crystal, space group, system, method, V/N [Å³/atom], experiment
Zr2SnSiO8, #119, -, r²SCAN, 12.1, -
TaNbCN, P-6m2, 2 + 2 superlattice, GGA-PBEsol, 11.0, -
ZnCdO2, #8, -, MACE-MPA-0 (machine-learned potential), 14.5, -
CrN, P63/mmc, -, SevenNet-0 (machine-learned potential), 8.1, CrN (Fm-3m): volume 8.92 Å³/atom (diffraction)
BaSrTiSnO6, #99, "superlattice, 1/1 stacking", GGA-PBEsol, 13.0, -
TiCo2Al, P4/mmm, -, PET-OMat-S (machine-learned potential), 12.4, -
SnGeSi6, P3m1, 2 + 2 superlattice, GGA-PBE, 22.5, -
Ag, Fm-3m, -, DFT-LDA, 16.0, "volume 17.05 Å³/atom (293 K, diffraction)"